Within SevenNet-0 (machine-learned potential), MgCu2S2Se (space group P3m1) (remark: without LO-TO splitting) is found to have a top optical phonon of 342 cm⁻¹.
Zr2Se3Te (space group P3m1) (on the lattice of W2Se3Te) was studied in optB88-vdW, where its density of states within about 0.2 eV of the Fermi level equals 0.673 states/eV per atom.
Within WC, InSb (indium(III) antimonide) (remark: doubtful: it includes the strain energy of another functional's geometry) is found to have an energy relative to the wurtzite structure of -11.59 meV/atom.
RbOs2O6 (space group No. 227) (-1.5% biaxial strain in the (001) plane) was studied in DFT-PBEsol, where its density of states within about 0.4 eV of the Fermi level equals 0.601 states/eV per atom, its energy relative to the unstrained cell equals 5.491 meV/atom and its mean in-plane stress, positive in tension equals -3.837 GPa.
Within LDA (VWN), GeSi3O8 (space group Immm) is found to have a computed smallest direct gap of 3.776 eV.
Within HSE03, ordered Sc0.5In0.5N (space group No. 166) (-2.25% uniaxial strain along [0001], other dimensions held) is found to have a computed smallest direct gap of 3.729 eV.
WGe2 (tungsten digermanide) (space group No. 139) (-1.5% uniaxial strain along [001]) was studied in PBE+SOC, where its density of states within about 0.2 eV of the Fermi level equals 0.241 states/eV per atom and its mean Fermi velocity equals 4.350 10⁵ m/s.
Within DFT (LDA), SbNbTe4 (space group No. 187) (+2.4% uniaxial strain along [1-100], other dimensions held) is found to have a density of states within about 0.2 eV of the Fermi level of 0.871 states/eV per atom, an energy relative to the unstrained cell of 2.506 meV/atom and a uniaxial stress, positive in tension of 1.213 GPa.
Within DFT-PBE, Na2ZnGe (space group Cmcm) is found to have a lattice constant a of 9.243 Å, a lattice constant b of 7.440 Å, a lattice constant c of 5.518 Å, a density of 3.221 g/cm³, a mean distance to the nearest neighbour of 2.799 Å and a shortest distance from Zn to its first shell of neighbours of 2.451 Å. In the lab, it shows a = 9.192, b = 7.42, c = 5.5 Å (single crystal, 167 K, single-crystal X-ray diffraction, on the paper's own axes).
Within DFT (r2SCAN), In5GaN6 (space group No. 156) (-3% uniaxial strain along [11-20]) is found to have a mean transverse strain of 0.886 %.
Y2PdInSn4 (space group No. 123) was studied in PET-OMat-S (machine-learned potential), where its volume equals 24.1 Å³ per atom.
Within PBEsol+D3(BJ), Al2Se2ClBr (space group Pmm2) (-2.4% biaxial strain in the (001) plane) is found to have a computed band gap of 0.77 eV.
CrNbN2 (space group No. 187) was studied in MACE-MPA-0 (machine-learned potential) (remark: not the ground state), where its bulk modulus equals 229 GPa.
Within DFT-PBEsol, Hf2ZrTiO8 (space group P-42m) (remark: doubtful) is found to have a mean electron mass of 1.90 electron masses.
Within DFT-PBE, Ru2Co3Ni5 (space group No. 187) (on the lattice of Ru2Co3Cu5) is found to have a mean distance to the nearest neighbour of 2.541 Å and a mean distance from the Ni site to its 12 nearest neighbours of 2.570 Å.
Within DFT-PBEsol, ordered Ge0.5Si0.5O2 (space group No. 3) (on the lattice of SnSiO4) is found to have a mean electron mass of 0.53 electron masses.